Crystal	Symmetry	Case	lab value	Method	Result
GeSi3	No. 156	-1.5% (0001) biaxial strain	-	GFN1-xTB (tight binding)	hole effective mass m_h* harmonically averaged over directions 0.328 m0; total energy per atom referenced to zero strain 5.861 meV per atom; avg. in-plane stress (+ = tension) -2.825 GPa
Ru3Cu	Pmm2	-	-	PBEsol	density of states within about 0.2 eV of the Fermi energy 1.195 states/eV per atom; average electron speed at the Fermi level 2.877 10⁵ m/s; G_VRH 120.4 GPa; aggregate Young's modulus Y (VRH) 318.0 GPa; isotropic Poisson ratio (VRH) 0.321; speed of sound (longitudinal, polycrystalline) 6.234 km/s
Fe3Ni2	P4/mmm	-	-	PET-OMat-S (machine-learned potential)	cell volume per atom 11.3 Å³/atom
Ge2CO6	No. 21	-	-	PBE0	calculated minimum direct band gap 6.214 eV
Ti2GaAl	No. 65	-	-	LDA	formation energy from the elements -0.50 eV per atom
AgCuAl2S4	No. 82	at the lattice parameters of AgCuGa2S4	-	HSE03	calculated minimum direct band gap 2.602 eV
HfTa5N6	No. 187	-	-	MACE-MPA-0 (machine-learned potential)	formation energy from the elements -1.22 eV per atom
CaIn2Si2	No. 99	+3% (001) biaxial strain	-	PBEsol	lattice strain Δd/d_0 of the (001) planes -1.933 %
Ti6SeS5	No. 187	-1.5% (0001) biaxial strain	-	PET-OMat-S (machine-learned potential)	cell volume per atom 14.9 Å³/atom
GeSiO4	Imm2	-	-	r²SCAN	electron effective mass 0.59 m0
In3GaAl2N6	No. 156	+2.4% (11-20) biaxial strain	-	PBEsol	total energy per atom referenced to zero strain 13.98 meV per atom; avg. in-plane stress (+ = tension) 7.204 GPa
Ba3In2O6	No. 139	-0.8% (100) biaxial strain	-	LDA	electron effective mass 0.30 m0
Ru2CoPdSi8	No. 160	under 6 GPa pressure	-	PBEsol	cell volume per atom 13.9 Å³/atom
GaAlB2N4	No. 38	-1% strain applied along the [100] axis	-	HSE06@PBE	calculated minimum direct band gap 4.541 eV
Cd3SeTe2	C2	+3% biaxial strain in the (001) plane, other dimensions held	-	vdW-DF-cx	density of states within about 0.2 eV of the Fermi energy 0.026 states/eV per atom
In3TeSeS	-	sheet	-	rSCAN	calculated minimum direct band gap 1.919 eV
Cd2Zn3S4Se	R3m	at 1 GPa	-	HSE06	calculated energy gap 2.39 eV
ScSn3Ge4	Pm-3m	-	-	MACE-MPA-0 (machine-learned potential)	formation energy from the elements 0.04 eV per atom
La3Cr5PbO14	No. 150	-	-	PBE+U	net magnetic moment μ 0.65 μ_B/atom
ZnO	P63mc	-	ZnO (hexagonal, P63mc): band gap = 3.35 eV	PBE	calculated minimum direct band gap 0.663 eV
rutile RuO2	-	-1.2% (001) biaxial strain	unstrained RuO2 (P42/mnm): volume = 10.46 Å³/atom (diffraction)	PBEsol	cell volume per atom 10.1 Å³/atom
GeSi3O8	No. 143	-4.5% strain along [1-100], no Poisson relaxation	-	PET-OMat-S (machine-learned potential)	total energy per atom referenced to zero strain 3.753 meV per atom; uniaxial normal stress (compression negative) -2.580 GPa
Ag12Sn3Sb	Pmm2	-0.8% uniaxial strain along [001]	-	PBEsol	calculated energy gap 0.00 eV
ReTe2	P-3m1	-	-	LDA	net magnetic moment μ 0.32 μ_B/atom